First-principles data

Compound	Symmetry	Case	Functional	Volume [Å³ per atom]	experimental value
CsTlP2S6	#44	-	PBE	31.8	-
cobalt zirconium silicide Co2ZrSi2	#139	under biaxial strain of -1.5% in the (001) plane	PET-OMAD-S (machine-learned potential)	12.9	-
Pb2Sn4S3Se3	#10	under biaxial strain of -1.6% in the (001) plane	MACE-MPA-0 (machine-learned potential)	27.0	-
magnesium zinc oxide Mg3ZnO4	#221	under uniaxial strain of -3% in the [111] direction	PET-OMat-S (machine-learned potential)	9.6	-
hafnium zirconium sulfide HfZr3S8	#121	-	PBE	21.0	-
intermetallic TaW	#65	-	PBE+SOC	17.0	-
magnesium manganese iron oxide MgMnFeO4	#31	-	PBE+U	11.2	-
B2 AuMg	#221	-	r2SCAN	17.5	volume = 17.48 Å³/atom (diffraction)